Al$_{4}$Ir$_{5}$Mn (P4/mmm) by GGA-PBEsol → volume 13.4 Å³/atom
Pb$_{3}$CdZr$_{5}$ (P6$_{3}$/mcm), biaxial ε$_{∥}$ = +0.5%, (0001) plane by r²SCAN → volume 22.9 Å³/atom
GeBi$_{2}$Se$_{2}$Te$_{2}$ (R$\bar{3}$m), under 6 GPa pressure by DFT-LDA → volume 24.8 Å³/atom
CuAuCo$_{2}$N (P4/mmm) by PET-OMat-S (machine-learned potential) (remark: not the ground state) → volume 11.5 Å³/atom
M'-type TaLuO$_{4}$, biaxial ε$_{∥}$ = +0.75%, (010) plane by PET-MAD-S 1.6+D3(BJ) (machine-learned potential) → volume 11.8 Å³/atom; vs experiment: unstrained TaLuO4 (P2/c): volume 11.92 Å³/atom (diffraction)
KH$_{2}$OCl (Pmma) by MACE-MPA-0+D3(BJ) (machine-learned potential) → volume 18.3 Å³/atom
NbSnPtTe6 (R3) by r²SCAN+rVV10 → volume 29.2 Å³/atom
BiTeS (C2/m), biaxial ε$_{∥}$ = -2%, (001) plane by GGA-PBEsol → volume 28.6 Å³/atom
Zn$_{3}$NiMn$_{2}$ (P4/mmm) by MACE-MPA-0 (machine-learned potential) → volume 13.1 Å³/atom
Nb$_{3}$TiS$_{4}$Se$_{4}$ (P3m1) by r²SCAN+D3(BJ)-ATM → volume 21.2 Å³/atom
TaScC$_{2}$ (Pmmn), under uniaxial strain of -2% in the [100] direction by SevenNet-0 (machine-learned potential) → volume 11.9 Å³/atom
WCs$_{2}$Br$_{4}$I$_{2}$ (I4/mmm) by r²SCAN → volume 37.8 Å³/atom
InPt$_{2}$Pu$_{2}$ (P4/mbm) by r²SCAN (remark: not the ground state) → volume 22.8 Å³/atom
Al$_{2}$ZnW (Pmm2) by MS-PBEl → volume 15.1 Å³/atom
Ru$_{2}$BaSiP (I4mm) by r²SCAN → volume 20.2 Å³/atom
K2IrBr6 (Fm-3m) by r²SCAN → volume 30.3 Å³/atom